Computed values

defect chalcopyrite CdAl2S4 (space group I-4)
functional: an optimally tuned hybrid with spin-orbit coupling
computed bandgap: 4.92 eV
measured: band gap 3.94 eV (single crystal, 85 K, transmittance and reflectance)

AuSbCl7 (space group C2)
functional: r2SCAN+D4
computed bandgap: 1.46 eV

Au2RbBr7 (space group P1)
functional: HSE
computed bandgap: 1.45 eV

Cr2TaWO8 (space group Imm2)
functional: r²SCAN
computed bandgap: 0.56 eV

tetragonal bismuth oxide bromide
functional: HSE
computed bandgap: 3.05 eV
measured: band gap 2.8 eV (matlockite (PbFCl type), approximate)

Cu2CsI2Br (space group Cmcm)
functional: HSE
computed bandgap: 3.47 eV

CaSb2O4 (space group C2/m)
functional: HSE
computed bandgap: 3.67 eV

bismuth orthosilicate (Bi4Si3O12) (space group I-43m)
functional: GGA-PBE
computed bandgap: 3.80 eV
measured: Bi4Si3O12 (I-43d): optical gap 4.35 eV (single crystal, transmission cut-off wavelength)

Be3OC2N4 (space group P3m1)
functional: r²SCAN
computed bandgap: 3.29 eV

CsGeI2Cl (space group Cm)
functional: HSEsol
computed bandgap: 1.42 eV

huntite-type yttrium chromium borate
functional: GGA-PBE
computed bandgap: 1.96 eV

vacancy-ordered double perovskite rubidium hexachlorotellurate
functional: HSEsol
computed bandgap: 3.25 eV
measured: optical gap 2.38 eV (300 K, diffuse reflectance)

Li3PSe4 (space group I-42m)
functional: DD-r2SCANH with spin-orbit coupling
computed bandgap: 3.63 eV

KHAs2O6 (space group C2)
functional: HSE
computed bandgap: 4.73 eV

PtY6I10 (space group P-1), start: r²SCAN
functional: GW (G0W0 from r2SCAN)
computed bandgap: 1.34 eV

SnCsAs (space group P63mc)
functional: HSE
computed bandgap: 0.68 eV

CuGdLi8 (space group P4/mmm)
functional: r²SCAN
computed bandgap: 0.00 eV

rock-salt YN (space group Fm-3m)
functional: HSE
computed bandgap: 1.10 eV
measured: band gap 1.5 eV

barium pyrocarbonate (BaC2O5) (space group C2/c)
functional: r²SCAN
computed bandgap: 5.52 eV

Mn3Li5P4 (space group P-4m2)
functional: r²SCAN
computed bandgap: 0.00 eV

BiYLi2I6 (space group P21/m)
functional: HSE
computed bandgap: 1.66 eV

KV2O4 (space group Pmmn)
functional: r²SCAN
computed bandgap: 0.00 eV

RhTiAs (space group F-43m)
functional: r²SCAN
computed bandgap: 1.04 eV

IrTeCl (space group C2/m), start: r²SCAN
functional: GW (G0W0 from r2SCAN)
computed bandgap: 1.65 eV

anhydrite (CaSO4) (space group Cmcm)
functional: r2SCAN0
computed bandgap: 9.41 eV

copper(II) fluoride (CuF2) (space group Pbcn)
functional: r2SCAN+D4
computed bandgap: 1.45 eV

AlTlCs2H6 (space group Fm-3m)
functional: DD-r2SCANH with spin-orbit coupling
computed bandgap: 2.21 eV

TiNiCu4Se4 (space group I-4)
functional: HSE
computed bandgap: 1.14 eV

CuLi3O3 (space group P42/mnm)
functional: HSE
computed bandgap: 2.58 eV
measured: CuLi3O3 (phase not stated): band gap 0.88 eV (298 K, n-type)

Cu2SiTe3 (space group Cc)
functional: GGA-PBE
computed bandgap: 0.15 eV

SrCs2I2Cl2 (space group I4/mmm)
functional: r2SCAN+rVV10
computed bandgap: 4.79 eV

Sc3MgB2O4 (space group R3m)
functional: GGA-PBE
computed bandgap: 0.00 eV